Computed values

HSE06 hybrid DFT run on double perovskite ScCa2SbO6 finished: calculated minimum direct band gap = 5.98 eV
r2SCAN meta-GGA run on KF (Pm-3m) finished: calculated minimum direct band gap = 7.75 eV [experiment: KF (Fm-3m): band gap 10.9 eV]
DFT (PBEsol) run on AlRbSiS4 (#23) finished: calculated minimum direct band gap = 3.49 eV
HSE06 hybrid DFT run on tetragonal KBH4 finished: calculated minimum direct band gap = 7.41 eV
HSE06 hybrid DFT run on lead magnesium tungsten oxide Pb2MgWO6 (#225) finished: calculated minimum direct band gap = 3.83 eV
HSE06 hybrid DFT run on barium bismuth niobium oxide Ba2BiNbO6 (#225) finished: calculated minimum direct band gap = 3.24 eV [experiment: Ba2BiNbO6 (double perovskite, R-3): smallest direct gap 3.24 eV (film, UV-vis transmission and reflection)]
HSE06+D3 run on hafnium sulfide HfS3 (#11) finished: calculated minimum direct band gap = 1.96 eV, calculated band gap in the presence of spin-orbit coupling = 1.87 eV, mass density = 5.83 g/cm^3, decomposition energy (negative if stable) = -75 meV/atom [experiment: optical gap 1.95 eV (ZrSe3 type, diffuse reflectance spectroscopy), density 5.7 g/cm³; HfS3 (monoclinic ZrSe3-type, P21/m): smallest direct gap 2.3 eV (nanostructure, UV-vis-NIR absorption)]
HSE06 hybrid DFT run on SrCO3 (#40) finished: calculated minimum direct band gap = 6.78 eV
HSE06 hybrid DFT run on PbNaSbS3 (#8) finished: calculated minimum direct band gap = 1.56 eV
HSE06 hybrid DFT run on magnesium tin fluoride MgSn2F6 (#225) finished: calculated minimum direct band gap = 4.13 eV
HSE06 hybrid DFT run on GeBr2 (#31) finished: calculated minimum direct band gap = 2.57 eV
HSE06 hybrid DFT run on high-temperature monoclinic BiPO4 finished: calculated minimum direct band gap = 5.52 eV